{"formula": "Cl4MoOTl", "sg": "C2", "case": "+2% strain applied along the [001] axis", "xc": "r2SCAN meta-GGA", "total magnetic moment per atom [μB per atom]": 0.14}
{"formula": "CuNbO3", "sg": "P21/c", "case": "-1% biaxial strain in the (001) plane", "xc": "GW (G0W0@r2SCAN)", "computed smallest direct gap [eV]": 1.317, "median photon energy hν for optical transitions [eV]": 4.879, "experimental value": "unstrained CuNbO3 (C2/m): smallest direct gap 2.09 eV (powder, diffuse reflectance)"}